compound	symmetry	system	experiment	theory	result
monoclinic Zr8C3N2	C2/m, #12	-	-	r2SCAN	shear modulus G 97 GPa; elastic modulus 243 GPa
NdCrB4	Pbam	-	-	r2SCAN+rVV10	bulk modulus B0 195 GPa
Sn4(CO3)Br6·H2O	P21/m	-	-	r2SCAN+rVV10	formation energy per atom -1.04 eV atom⁻¹
cubic IrO2	Pa-3, #205	(1 1 1) surface plane	-	r2SCAN	Ead of H using r²SCAN -1.07 eV; Ead of S using r²SCAN -0.15 eV; r²SCAN adsorption energy difference ΔE_H* − ΔE_S* -0.92 eV
pseudowollastonite-type SrGeO3	C2/c, #15	-	band gap = 5.2 eV (optical transmission); SrGeO3 (cubic perovskite, Pm-3m): smallest direct gap = 3.5 eV; SrGeO3 (triclinic, P-1): density = 4.47 g/cm³ (direct density measurement)	HSE06	theoretical direct gap Eg^dir 5.37 eV; theoretical Eg (with SOC) 5.32 eV; density ρ 4.30 g/cm3; energy above the lowest-energy combination of other phases -57 meV atom⁻¹
tetragonal ordered Ca7Cd0.5Zn0.5O8	P4mm, #99	-	-	HSE06	mean atomic volume 13.5 Å^3/atom
Rb2TiO3	Cmcm	(001) surface	-	r2SCAN+rVV10	γ_surf 0.67 J/m²
gamma-InSe	-	-	-	the study of doping limits (r2SCAN+rVV10, against HSE06's band edges)	Fermi-level limit for hole doping, measured upward from the top of the valence band -0.37 eV
TaS3	C2/m	-	-	r2SCAN+D4	formation energy per atom -0.97 eV atom⁻¹
orthorhombic TiPt2Cu	Pmmn, #59	-	-	r2SCAN	density ρ 14.59 g/cm3; energy above the lowest-energy combination of other phases 17 meV atom⁻¹; cohesive energy per atom 5.79 eV atom⁻¹; density of states at the Fermi energy 0.42 per eV per atom
GaN	-	(11-20) surface plane	GaN (P63mc): ionisation energy = 7.5 eV (p-type; sum of electron affinity and band gap); GaN (wurtzite, P63mc): electron affinity = 4.1 eV (298 K)	r2SCAN+rVV10	semilocal IP 6.06 eV; CBM depth below vacuum (semi-local functional) 3.71 eV
Cu3VTe3Se	R3m	Ni on Cu's site	-	r2SCAN, against HSE06's band edges	depth of the deepest CTL from the closest band edge 0.51 eV; acceptor level position above Ev 0.51 eV; classical capture barrier height in the configuration coordinate diagram 1.10 eV; acceptor-related photoluminescence band maximum ħω_max 0.52 eV
NaBaSn	Imm2	-	-	r2SCAN+rVV10	mean atomic volume 34.5 Å^3/atom
Mg4HfTa7N12	P-31m	neutral N vacancy, N-rich	-	r2SCAN	formation energy 3.62 eV
Ti4GeSi3	P21/m	interstitial C	-	r2SCAN	binding energy for single-C insertion -1.61 eV; relaxation volume of one C interstitial 4.8 Å³; M_tot(host cell + one C atom) − M_tot(host cell) 0.00 μB
orthorhombic ThNb2N4	Cmcm, #63	-	-	HSE06	theoretical energy band gap 0.00 eV
orthorhombic Y2ZrPd3Al3	Amm2, #38	-	-	r2SCAN+rVV10	bulk modulus B0 116 GPa
Fe3Al	P63/mmc	-	Fe3Al (Fm-3m): band gap = 0 eV (metallic, no gap)	r2SCAN	theoretical energy band gap 0.00 eV
cubic Ni2TiO4	Fd-3m, #227	-	-	r2SCAN+U	net spin moment 0.57 μB/atom
UNiSi	Pnma	-	-	r2SCAN	formation energy per atom -0.53 eV atom⁻¹
orthorhombic Sr8O7(O2)	Immm, #71	spin-unpolarized	-	r2SCAN+U	theoretical energy band gap 3.61 eV
tetragonal AgGaS2	-	-	-	HSE06+D3	net spin moment 0.00 μB/atom
monoclinic Zr5O2N5	C2/m, #12	V_N^× defect	-	r2SCAN	total magnetic moment difference (cell with one vacancy minus perfect cell) 0.00 μB
SrGa2	P6/mmm	-	-	r2SCAN+rVV10	net spin moment 0.00 μB/atom
orthorhombic SrSnO3	Pnma, #62	-	-	G0W0 from r2SCAN (with r2SCAN's spin-orbit coupling added)	minimum vertical band gap from one-shot GW with spin-orbit coupling 4.15 eV; theoretical energy of the minimum direct gap above Eg in G₀W₀ with SO coupling 0.06 eV
Cu8Al7RhO16	R-3m	-	-	B3LYP	theoretical energy band gap 3.55 eV
tetragonal LiLaBi2	P4/nmm, #129	(1 1 1) surface plane	-	r2SCAN+rVV10	E_vac − EF 3.56 eV
tetragonal FeAlGe	I4mm, #107	-	-	r2SCAN	mean atomic volume 13.1 Å^3/atom
monoclinic KTc3As2	C2/m, #12	-	-	r2SCAN	mean atomic volume 20.0 Å^3/atom
KInSb4	Pnma	-	-	r2SCAN+rVV10	shear modulus G 15 GPa; elastic modulus 37 GPa
orthorhombic Gd3Si2O8Br	Ima2, #46	-	-	r2SCAN+U ΔSCF, scaled to measurement	predicted lowest Ce³⁺ 4f → 5d excitation energy 3.64 eV
NaLaPdO3	P-1	-	-	r2SCAN	formation energy per atom -2.05 eV atom⁻¹